Computed values

Bi3O2SBr3 [P4mm] by HSE -> calculated least direct gap 1.44 eV
YBi3O6 [No. 206] by HSE -> calculated least direct gap 3.68 eV, calculated band gap with spin-orbit coupling 3.08 eV, density 8.22 g/cm³, energy above competing phases 113 meV/atom
KNaAl2Te4 [No. 97] by HSE -> calculated least direct gap 2.29 eV
LuMg2SbO6 [R3] by HSE -> calculated least direct gap 5.21 eV, calculated band gap with spin-orbit coupling 5.09 eV, density 6.41 g/cm³, energy above competing phases 43 meV/atom
GaAsO4 [P21/c] by HSE -> calculated least direct gap 3.21 eV
LiCuSnSe3 [Cm] by HSE -> calculated least direct gap 0.89 eV, density 4.80 g/cm³, energy above competing phases 6 meV/atom
HfPI [No. 59] by HSE -> calculated least direct gap 0.92 eV
ordered Hf0.5Zr0.5O2 [No. 115] by HSE -> calculated least direct gap 6.04 eV
TlYS2 [No. 166] by HSE -> calculated least direct gap 3.25 eV
Ag3CuS2 [No. 59] by HSE -> calculated least direct gap 1.11 eV [measured: Ag3CuS2 (room-temperature tetragonal, I41/amd): band gap 1.05 eV (powder, 300 K, diffuse reflectance)]
thallium(I) iodate [No. 160] by HSE -> calculated least direct gap 3.80 eV
alpha-manganese tetrafluoride by r²SCAN+U -> calculated least direct gap 2.64 eV
K2Sc2As2O7 [No. 164] by HSE -> calculated least direct gap 5.49 eV
BaPb3Se4 [No. 221] by HSE -> calculated least direct gap 1.01 eV
CsAgI2 [Cmc21] by r²SCAN -> calculated least direct gap 2.98 eV, calculated band gap with spin-orbit coupling 2.78 eV
monoclinic germanium arsenide by HSE -> calculated least direct gap 0.95 eV [measured: band gap 0.8 eV (monoclinic layered, single crystal, 77 K, scanning tunnelling spectroscopy)]
In2(BF4)F [No. 58] by HSE -> calculated least direct gap 4.07 eV
thallium indium disulfide [No. 140] by HSE06+D3 -> calculated least direct gap 1.29 eV, density 6.52 g/cm³, energy above competing phases 32 meV/atom [measured: TlInS2 (layered, C2/c): smallest direct gap 2.58 eV (10 K, absorption and reflection spectroscopy)]
NaOH·2H2O [No. 8] by r²SCAN+rVV10 -> calculated least direct gap 5.42 eV
BaPb2F6 [I4/mmm] by HSE -> calculated least direct gap 6.09 eV, density 6.70 g/cm³, energy above competing phases 5 meV/atom
Cs4BaAs2 [No. 132] by HSE -> calculated least direct gap 1.09 eV
Ca2AlSbO6 [P21/c] by r²SCAN -> calculated least direct gap 4.23 eV
ZnAl3HfN5 [R3m] by HSE -> calculated least direct gap 0.76 eV
TlLaP2Se6 [No. 14] by HSE -> calculated least direct gap 2.69 eV